Simulation summary

crystal  symmetry  system  measured  method  remark  result
CrGe2  P6222  -  -  PBEsol  -  volume 13.5 Å³/atom
VReSe₄  #8  -  -  r2SCAN-L  -  density of states within about 0.2 eV of the Fermi level 0.314 states/eV per atom
ε-TeI₄  -  +2.4% biaxial (001) strain at constant perpendicular cell length  -  HSE06+D3  -  energy relative to the unstrained cell 1.169 meV/atom; mean in-plane stress, positive in tension 0.233 GPa
Co₃Al₂  #166  -  -  r2SCAN  -  volume 12.8 Å³/atom
AlN  #216  P = 6 GPa  AlN (P63mc) at ambient pressure: volume = 10.43 Å³/atom (diffraction)  MEAM (force field)  -  volume 10.2 Å³/atom
ZrSi2  Cmcm  -  a = 3.72, b = 14.76, c = 3.67 Å (diffraction, on the paper's own axes), density = 4880 kg/m³ (orthorhombic)  r2SCAN  -  lattice constant a 3.688 Å; lattice constant b 14.87 Å; lattice constant c 3.665 Å; density 4.870 g/cm³; mean distance to the nearest neighbour 2.571 Å; shortest distance from Zr to its first shell of neighbours 2.723 Å
C4O2Te4  P21/c  -  -  SCAN  doubtful: it includes the strain energy of another functional's geometry  energy of formation 0.21 eV/atom
Hg3SnTe3S  Cm  -  -  PBEsol  -  density of states within about 0.4 eV of the Fermi level 0.345 states/eV per atom
MoNb₂WSe₈  #25  -  -  r2SCAN+D3(BJ)  -  bulk modulus 50 GPa
Ba3TiO5  P-43m  -  -  GW (G0W0@HSE06)  -  calculated band gap 4.02 eV
GdZn₂Ge₂  #139  -  -  PBEsol  -  density 7.862 g/cm³; mean distance to the nearest neighbour 2.655 Å; lattice constant a 4.019 Å; lattice constant c 11.33 Å; mean distance from the Zn site to its 4 nearest neighbours 2.547 Å
BaHfN2O8  P-3m1  -  -  PBEsol  -  volume 13.2 Å³/atom
BaPb2Te3  P-3m1  -  -  LDA  -  hole mass (harmonic mean over directions) 0.302 m_e; median energy of the optical transitions 2.712 eV
In₇N₃P₃As  #44  -  -  r2SCAN  -  calculated band gap 0.00 eV
CdCN₂  #166  -2.4% biaxial (0001) strain at constant perpendicular cell length  -  r2SCAN  doubtful  hole mass (harmonic mean over directions) 0.810 m_e
Mg₃SeTe₂  #119  -  -  PBEsol  -  lowest optical phonon at the zone centre (negative if imaginary) 45.64 cm⁻¹; mean electronic relative permittivity 5.385; long-wavelength refractive index (mean over directions) 2.321; birefringence (extraordinary less ordinary index) 0.008
Ag₂HfSeO₆  #225  -  -  PET-OMat-S+D3(BJ) (machine-learned potential)  -  shear modulus (Hill average) 81.59 GPa; Young's modulus (Hill average) 213.0 GPa; elastic constant C11 335.7 GPa; elastic constant C12 105.5 GPa; elastic constant C44 64.62 GPa; Poisson's ratio (Hill average) 0.305
Co4Pt3Mn2  C2/m  -1.2% biaxial strain in the (001) plane  -  r2SCAN  -  density of states within about 0.2 eV of the Fermi level 0.605 states/eV per atom; spin polarisation near the Fermi level -47.98 %; largest spin moment on one atom 3.814 μB
GdAgOSe  P4/nmm  -  -  HSE06  -  hole mass (harmonic mean over directions) 0.491 m_e; largest spin moment on one atom 6.938 μB
RbLiCrO4  P63  -  -  GW (G0W0@HSE06)  -  calculated band gap 6.55 eV
Lu₃Co₂Zn  #123  -  -  PBEsol  -  transverse speed of sound in a polycrystal 2.176 km/s; elastic Debye temperature 276.3 K
ZnAsP  #156  -  -  PBEsol  -  calculated band gap 0.00 eV
Zn₂Mg₃S₄Se  #160  -  -  mBJ  -  calculated band gap 3.57 eV
Co₃Pd₂  #123  -  -  PBEsol  without LO-TO splitting  top optical phonon 266 cm-1
V3S2Te4  P3m1  on the lattice of Nb3S2Te4  -  r2SCAN+rVV10  -  density of states within about 0.2 eV of the Fermi level 0.295 states/eV per atom; spin polarisation near the Fermi level 35.94 %; largest spin moment on one atom 1.451 μB
AlGa₄PAs₄  #160  -  -  r2SCAN  -  energy of formation -0.50 eV/atom
Lu₃C₂  #164  with the lattice vectors of Sc₃C₂  -  HSE06  -  density of states within about 0.2 eV of the Fermi level 0.350 states/eV per atom; shear modulus (Hill average) 47.09 GPa; Young's modulus (Hill average) 124.0 GPa; elastic constant C11 261.0 GPa; elastic constant C12 87.43 GPa; elastic constant C13 47.86 GPa
Sr₂In  #189  -  -  WC  doubtful  density of states within about 0.2 eV of the Fermi level 0.932 states/eV per atom
TiNbCu₄Al₂  #123  -  -  SCAN+rVV10  -  density of states within about 0.4 eV of the Fermi level 0.495 states/eV per atom; spin polarisation near the Fermi level 3.99 %; largest spin moment on one atom 0.696 μB
RuCo₂NiSi₂  #156  -  -  r2SCAN  doubtful  volume 11.2 Å³/atom
Os₄FeGa₅  #123  -  -  PET-OMat-S (machine-learned potential)  -  elastic constant C44 83.49 GPa; Poisson's ratio (Hill average) 0.331; longitudinal speed of sound in a polycrystal 4.515 km/s; transverse speed of sound in a polycrystal 2.269 km/s; elastic Debye temperature 314.9 K
zinc-blende GaN  #216  +1.6% [110] uniaxial strain  unstrained GaN (zincblende, F-43m): electron mass = 0.15 m_e  mTASK  -  mean electron mass 0.17 m_e